According to PET-OMat-S+D3(BJ) (machine-learned potential), tantalum pentoxide (Ta$_{2}$O$_{5}$) in Pmm2, #25 (+2.4% biaxial strain in the (001) plane) has a cell volume per atom of 13.0 Å³/atom. As measured, unstrained Ta2O5 (Pmmm) has a volume of 12.73 Å³/atom (diffraction).

At the PET-MAD-S 1.6 (machine-learned potential) level, Pb2MgS3 in P-3m1 shows a cell volume per atom of 23.6 Å³/atom.

At the PBEsol level, CrFe4B2Si in I4/mcm (at 2.5 GPa) shows a cell volume per atom of 9.4 Å³/atom.

At the revPBE level, wurtzite CdTe in P63mc (+3% biaxial strain in the (0001) plane) shows a cell volume per atom of 38.6 Å³/atom. Experiment gives unstrained CdTe (F-43m) a volume of 34.01 Å³/atom (diffraction).

At the PBEsol level, MnFePt2 in Pmmm shows a cell volume per atom of 13.6 Å³/atom.

According to SevenNet-0 (machine-learned potential), β-PdCu has a cell volume per atom of 13.7 Å³/atom. As measured, it has a volume of 13.34 Å³/atom (diffraction).

At the PBE+U level, MoZn$_{2}$NiO$_{6}$ in R3, #146 shows a cell volume per atom of 10.9 Å³/atom.

At the Tersoff (force field) level, α-quartz SiO2 in P3221 shows a cell volume per atom of 13.7 Å³/atom. Measurements on it find a volume of 12.58 Å³/atom (diffraction).

At the PBE level, FeEu$_{3}$O in Pm-3m, #221 (-2% biaxial strain in the (110) plane) shows a cell volume per atom of 23.7 Å³/atom.

At the MEAM (force field) level, manganese (Mn) in Im-3m, #229 (at 3 GPa) shows a cell volume per atom of 12.2 Å³/atom. In the lab, Mn (I-43m) at ambient pressure shows a volume of 12.20 Å³/atom (diffraction).

At the PBE level, Cd4S3Se in Amm2 (+3% uniaxial strain along [010]) shows a cell volume per atom of 27.2 Å³/atom.

According to MACE-MPA-0 (machine-learned potential), PdPtNi₂O₄ in C2/m, monoclinic has a cell volume per atom of 11.2 Å³/atom.